DFT results

crystal & symmetry & case & method & remark & result & experimental value \\
\hline
face-centered cubic cobalt & - & - & PBE & - & unit-cell parameter a 3.518 angstrom & a = 3.55 Å (β, fcc) \\
Hf2WMoN4 & C2/m & - & r2SCAN & - & heat of formation -0.96 eV atom⁻¹ & - \\
SiGe3 & P-4m2 & - & r2SCAN+D3(BJ) & doubtful: it includes the strain energy of another functional's geometry & heat of formation 0.01 eV atom⁻¹ & - \\
AuCuAl2O4 & P-6m2 & - & HSE06+D3(BJ)-ATM & - & computed Eg (direct) 2.961 eV & - \\
CsGaRe2O6 & P4/mmm & -1% biaxial strain in the (001) plane & PBEsol & - & density of states within about 0.2 eV of the Fermi energy 0.568 states/eV per atom; spin polarization near the Fermi level -24.69 %; average in-plane stress (tensile positive) -3.981 GPa & - \\
ScTi6Nb & P-6m2 & - & PBEsol & - & heat of formation 0.06 eV atom⁻¹ & - \\
Mo2SSe2Te & Pm & - & GW (G₀W₀@PBE) & - & computed Eg (direct) 1.394 eV & - \\
NbP & Fm-3m & - & PBEsol & - & mean atomic volume 15.8 A^3/atom & - \\
Sn4S2SeTe & Pm & -1.5% biaxial strain in the (001) plane & rev-vdW-DF2 & - & mean atomic volume 27.0 A^3/atom & - \\
tetragonal CuMnAs & P4/nmm & +1.5% biaxial strain in the (001) plane & PBE & - & density of states within about 0.2 eV of the Fermi energy 0.282 states/eV per atom; highest spin moment of any atom 3.506 μ_B; strain energy 1.957 meV per atom; average in-plane stress (tensile positive) 1.685 GPa & CuMnAs (tetragonal Cu2Sb type, P4/nmm): ordered moment = 3.6 μB (film, for Mn, 300 K, neutron diffraction) \\
chromium(III) chloride (CrCl3) & - & 2D slab, +2% biaxial strain in its plane & HSE06 & - & electron affinity 4.44 eV & - \\
MgB2Si2 & Pnnm & - & PBEsol & - & lowest q = 0 optical phonon frequency ν_opt (minus sign if imaginary) 123.9 cm⁻¹ & - \\
Cd3SbAs & Cmme & at 1.5 GPa & PBEsol & - & mean atomic volume 26.4 A^3/atom & - \\
Pb3SnTi2O9 & Pmm2 & - & PBEsol & - & mean atomic volume 13.0 A^3/atom & - \\
SnGeO2 & - & 2D slab, +2.4% uniaxial strain along a shortest lattice vector & r2SCAN & - & computed Eg (direct) 3.498 eV & - \\
LiCdBi & F-43m & - & r2SCAN & - & lowest q = 0 optical phonon frequency ν_opt (minus sign if imaginary) 109.8 cm⁻¹ & - \\
YSc6GaN8 & Pm & - & AM05 & doubtful: it includes the strain energy of another functional's geometry & heat of formation -1.88 eV atom⁻¹ & - \\
CoPtCu6 & P-6m2 & -0.75% biaxial strain in the (0001) plane & MACE-MPA-0 (machine-learned potential) & - & strain energy 1.316 meV per atom; average in-plane stress (tensile positive) -2.303 GPa & - \\
LiFeF4 & I4_1/amd & - & PBE & not the ground state & mean atomic volume 11.7 A^3/atom & - \\
Al4Se3S & - & sheet & HSE06@PBE & - & electron affinity 3.61 eV & - \\
BiAs3Se2Te4 & Imm2 & - & PBEsol & - & density of states within about 0.2 eV of the Fermi energy 0.513 states/eV per atom & - \\
Mg2C & Fm-3m & -1.2% uniaxial strain along [001] & GW (G₀W₀@PBE) & - & computed Eg (direct) 2.065 eV & - \\
Ti5Mo2C3N4 & Imm2 & +1.5% biaxial strain in the (100) plane & PBEsol & doubtful: the average over energy may be far from the value at the Fermi level itself, and can even change the other way & density of states within about 0.4 eV of the Fermi energy 0.427 states/eV per atom & - \\
ZrSn3S8 & R-3m & - & LDA (VWN) & - & me* 0.47 mₑ & - \\